Calculated properties

Formula	Symmetry	System	Theory	Volume per atom [A^3/atom]	observed
K₂PbSb₂	No. 72	-	HISS	42.0	-
ordered BaSe₀.₂₅S₀.₅Te₀.₂₅	No. 47	-	HSE	36.7	-
WRu₃Ge₄	No. 146	-	LDA	14.2	-
ZrPt₈	No. 139	-	PET-OMat-S (machine-learned potential)	16.0	-
Ba₂CoAgC	No. 123	at a pressure of 6 GPa	mBEEF	22.8	-
NbWAlCu	Pmm2	-	r2SCAN+SOC	15.2	-
LaHf₂Zn₃In₆	No. 12	-	r2SCAN+SOC	21.3	-
InAl3P2As2	Amm2	+3.6% uniaxial strain along [100]	r²SCAN	23.3	-
Hf₃SSe₄Te	No. 156	+0.5% axial strain in the [112̄0] direction	r2SCAN+D3(BJ)	25.7	-
LuBiO₃	No. 148	at a pressure of 6 GPa	optB88-vdW	14.6	-
MgGeSb2	I-42d	-	HSE	31.3	-
ScIrCoGa	No. 216	-	HSE	14.1	-
Li2AcGaSe3S	Cm	-	SCAN+rVV10	22.9	-
Pt3Se4S4	R3	-	GFN1-xTB (tight binding)	17.7	-
Ga₂Te₅	No. 87	+0.75% axial strain in the [100] direction	HSE12	32.7	-
BaMgS₂	No. 59	-	PET-MAD-S 1.6 (machine-learned potential)	25.5	-
ordered In₀.₅Ga₀.₅P₀.₅As₀.₅	No. 156	-	BEEF-vdW	25.5	-
SrPdSb	No. 187	+2% axial strain in the [11̄00] direction	LAK	28.5	-
AuCu₃	No. 25	-	PET-MAD-S 1.6 (machine-learned potential)	13.2	AuCu3 (Pm-3m): volume 13.08 Å³/atom (diffraction)
NiIn₂	No. 140	-	HSE	18.6	-
cubic InN	-	-4.5% equibiaxial strain in (110)	PBEsol+D3(BJ)	14.4	unstrained InN (P63mc): volume 15.39 Å³/atom (diffraction)
KLi₂AsBr₆	No. 148	-	PET-OMat-S (machine-learned potential)	32.1	-
SrAu₂ZnSn	No. 119	-	r²SCAN	23.3	-
MnCo₂In₃	No. 65	-	GGA-PBEsol	17.4	-
ordered In₀.₂Ga₀.₂Al₀.₆P	No. 44	-	GFN1-xTB (tight binding)	22.5	-
Zr4InO2S	P-6m2	-	r²SCAN	16.0	-
NbPd₅Zn	No. 123	-	r²SCAN	15.6	-
Ti₂SnAsTe₂	No. 115	-	rVV10	22.2	-
Mo6B3C	Amm2	-1% biaxial strain in the (001) plane	r²SCAN	11.2	-
ordered Ba₀.₅Ca₂.₅SrTa₂O₉	No. 174	-	MACE-MPA-0 (machine-learned potential)	15.5	-
Al3NPAs	P3m1	at 4 GPa	TPSS	17.1	-
SiSSe	No. 46	+2% equibiaxial strain in (010)	r2SCAN+D3(BJ)	26.8	-